DFT results

Compound  Space group  Theory  Result  experiment
PtCuB  #70  DFT-r2SCAN  shear elastic modulus 61 GPa; Young modulus 162 GPa  -
Zr4MoC5  #87  DFT-r2SCAN  calculated density 6.97 g/cm³; energy above the convex hull of competing phases 63 meV atom⁻¹; cohesive energy of the solid 7.42 eV/atom; N(EF) 0.34 per eV per atom  -
Na4HgAs2  R-3m  G0W0@r2SCAN  offset of the lowest direct bandgap above the fundamental bandgap in one-shot GW before excitonic corrections 0.19 eV  -
BiHfSbO6  P312  r2SCANh  atomic volume 13.7 A^3/atom  -
olivine-type CaFeSiO4  -  r2SCAN+U  formation energy per atom -2.82 eV/atom  -
NaHg2O2I  #66  r2SCAN+rVV10  bulk elastic modulus 44 GPa  -
NaMnO2  #59  r2SCAN+U+rVV10  maximum on-site magnetic moment 3.30 μ_B; volume magnetization μ0M 0.00 T; lowest energy among non-FM spin configurations, referenced to FM -78 meV per magnetic atom  NaMnO2 (C2/m): ordered moment = 2.92 μB (for Mn, neutron powder diffraction)
CoF4  #217  r2SCAN+U  theoretical VBM–CBM gap 2.35 eV  -
Na3BiSnO5  C2/m  DFT-r2SCAN  magnetic moment per atom 0.00 Bohr magnetons per atom  -
LiEu2Cd  #139  DFT-r2SCAN  bulk elastic modulus 24 GPa  -
CoF3  C2/c  r2SCAN+U  atomic volume 12.0 A^3/atom  CoF3 (R-3c): volume = 12.09 Å³/atom (diffraction)
Tl2O  P-4m2  rev-vdW-DF2  formation energy per atom -0.57 eV/atom  Tl2O (R-3m): formation enthalpy = -179 kJ/mol (298 K)